Calculated properties

Measurements on Pd (Fm-3m) find a bulk modulus of 180.8 GPa (300 K).
Task: estimate the rev-vdW-DF2 result for Pd.
Answer: bulk modulus 180 GPa

When K2Ca(CO3)2 (R-3m) is measured, the bulk modulus is 48.8 GPa (single crystal, 298 K, single-crystal synchrotron XRD in helium to 6 GPa).
Q: What does r2SCAN+D3, Reuss's bound, as under hydrostatic pressure give for K2Ca(CO3)2 (R-3m)?
A: The bulk modulus is 51 GPa.

Experimentally, MoSe2 (P63/mmc) has a bulk modulus of 45.7 GPa (2H, high-pressure X-ray diffraction).
Task: estimate the OFR2 result for 2H-MoSe2 (P63/mmc, hexagonal).
Answer: bulk modulus 40 GPa

Experimentally, CaB6 (Pm-3m) has a bulk modulus of 170 GPa (powder, synchrotron XRD in a diamond anvil cell at room temperature).
Task: estimate the BLYP result for CaB6 (Pm-3m, cubic).
Answer: bulk modulus 144 GPa

In the lab, Ni3P (I-4) shows a bulk modulus of 195 GPa (295 K, synchrotron XRD in a diamond anvil cell with neon).
Q: What does r2SCAN+D3 give for Ni3P (I-4)?
A: The bulk modulus is 228 GPa.

Task: estimate the rev-vdW-DF2, Reuss's bound, as under hydrostatic pressure result for BaV2O6·H2O (P212121, orthorhombic).
Answer: bulk modulus 32 GPa

When HfN (Fm-3m) is measured, the bulk modulus is 260 GPa.
Task: estimate the r2SCAN+D4 result for rock salt HfN.
Answer: bulk modulus 286 GPa

In the lab, MgCu2 (Fd-3m) shows a bulk modulus of 87.99 GPa (298 K, adiabatic).
Q: What does RPA give for MgCu2 (Fd-3m) (on the r2SCAN structure)?
A: The bulk modulus is 95 GPa.

Measurements on Cu6Sn5 (C2/c) find a bulk modulus of 84.4 GPa (ultrasonic pulse-echo).
Task: estimate the PBEsol result for Cu6Sn5 (C2/c).
Answer: bulk modulus 97 GPa

As measured, Ir (Fm-3m) has a bulk modulus of 355 GPa (fcc).
Q: What does vdW-DF2 give for Ir?
A: The bulk modulus is 263 GPa.

In experiments on B6O (R-3m), the bulk modulus is 230 GPa (polycrystal).
Task: estimate the vdW-DF3-opt2 result for B6O (R-3m).
Answer: bulk modulus 231 GPa

Experimentally, AgI (P63mc) has a bulk modulus of 24 GPa (295 K).
Task: estimate the LAK result for iodargyrite (AgI).
Answer: bulk modulus 26 GPa

Experiment gives TiBe12 (I4/mmm) a bulk modulus of 136 GPa (ceramic, ultrasonic velocity).
Task: estimate the r2SCAN result for ThMn12-type TiBe12.
Answer: bulk modulus 129 GPa

Q: What does vdW-DF3-opt2 give for K2Zn(CN)4 (Fd-3m)?
A: The bulk modulus is 20 GPa.

Task: estimate the optB86b-vdW result for Rb2CuCl4 (Cmce, orthorhombic).
Answer: bulk modulus 18 GPa

In the lab, TbN (Fm-3m) shows a bulk modulus of 176 GPa (high-pressure X-ray powder diffraction to 43 GPa).
Task: estimate the vdW-DF2 result for NaCl-type TbN.
Answer: bulk modulus 147 GPa

Measurements on InTaO4 (P2/c) find a bulk modulus of 179 GPa (wolframite).
Q: What does SCAN give for wolframite-type InTaO4?
A: The bulk modulus is 183 GPa.

Q: What does HSE06+D3 give for A15 Mo3Si?
A: The bulk modulus is 307 GPa.

Q: What does rev-vdW-DF2 give for half-Heusler NbFeSb?
A: The bulk modulus is 172 GPa.

In experiments on TaB2 (P6/mmm), the bulk modulus is 336.3 GPa (AlB2-type hexagonal, powder, equation of state from high-pressure X-ray diffraction).
Task: estimate the AM05 result for hexagonal TaB2.
Answer: bulk modulus 324 GPa

Experiment gives Ca3Al2Si3O12 (Ia-3d) a bulk modulus of 168 GPa (grossular, powder, static compression XRD).
Task: estimate the vdW-DF2 result for grossular (Ca3Al2Si3O12).
Answer: bulk modulus 150 GPa

Experimentally, CeFe4P12 (Im-3) has a bulk modulus of 162 GPa (filled skutterudite, high-pressure X-ray diffraction).
Task: estimate the PBE+U result for skutterudite CeFe4P12.
Answer: bulk modulus 154 GPa

Experiment gives EuTe (Fm-3m) a bulk modulus of 40 GPa (high-pressure compression).
Q: What does AM05 give for rock salt EuTe?
A: The bulk modulus is 37 GPa.

Experiment gives CoP3 (Im-3) a bulk modulus of 152 GPa (skutterudite).
Task: estimate the optB88-vdW result for CoP3 (Im-3, cubic).
Answer: bulk modulus 144 GPa

Experimentally, HfB2 (P6/mmm) has a bulk modulus of 222 GPa.
Task: estimate the AM05 result for AlB2-type HfB2 (P6/mmm).
Answer: bulk modulus 268 GPa

Measurements on InVO4 (Cmcm) find a bulk modulus of 69 GPa (CrVO4-type).
Q: What does SCAN give for orthorhombic InVO4?
A: The bulk modulus is 89 GPa.

In experiments on MnB4 (P21/c), the bulk modulus is 254 GPa (monoclinic, Peierls-distorted, synchrotron powder X-ray diffraction in diamond anvil cell).
Task: estimate the r2SCAN result for MnB4 (P21/c).
Answer: bulk modulus 280 GPa

When ZnSiP2 (I-42d) is measured, the bulk modulus is 97.5 GPa (powder).
Task: estimate the optB86b-vdW result for chalcopyrite-type ZnSiP2.
Answer: bulk modulus 88 GPa

Q: What does r2SCAN give for cubic BaZrO3?
A: The bulk modulus is 163 GPa.

Measurements on AgCl (Fm-3m) find a bulk modulus of 44 GPa.
Task: estimate the LAK result for rock salt AgCl.
Answer: bulk modulus 46 GPa

Experimentally, GaV4S8 (F-43m) has a bulk modulus of 116.3 GPa (single crystal, 295 K, single-crystal synchrotron X-ray diffraction in a diamond anvil cell).
Q: What does vdW-DF2 give for lacunar spinel GaV4S8 (F-43m, cubic)?
A: The bulk modulus is 64 GPa.

Experiment gives CaTiSiO5 (C2/c) a bulk modulus of 131.4 GPa (titanite structure, A2/a, isothermal, high-pressure phase, fit to data above 3.6 GPa, K' fixed at 4, high-pressure X-ray diffraction).
Task: estimate the HSEsol, Reuss's bound, as under hydrostatic pressure result for titanite (CaTiSiO5) (C2/c, monoclinic).
Answer: bulk modulus 136 GPa